Simulation summary

With GGA-PBEsol, we obtain for Ga2SbAs [Pmn21] (2/2 superlattice) a volume per atom of 26 Å3/atom.

Calculations on Ag2Se [Fm-3m] with PBEsol+D3(BJ) yield a volume per atom of 20 Å3/atom. When Ag2Se (P212121) is measured, the volume is 19.80 Å³/atom (diffraction).

Calculations on Au2PtPd [P-6m2] (4/4 superlattice) with LDA yield a volume per atom of 16 Å3/atom.

With r²SCAN, we obtain for PdGe [P63/mmc] a volume per atom of 17 Å3/atom. Experimentally, PdGe (Pnma) has a volume of 15.75 Å³/atom (diffraction).

Calculations on AlIn3As2P2 [Cm] (4/4 superlattice) with GGA-PBEsol yield a volume per atom of 25 Å3/atom.

Calculations on Ni4PtPdFe2 [Pmm2] (1/1 superlattice) with MACE-MPA-0 (machine-learned potential) yield a volume per atom of 12 Å3/atom.

Calculations on Zn2AuAgCo4 [P21/m] (2/2 superlattice) with PET-OMat-S (machine-learned potential) yield a volume per atom of 13 Å3/atom.

Calculations on Pt2Ti2SiGe [P-4m2] (1/1 superlattice) with LDA yield a volume per atom of 17 Å3/atom.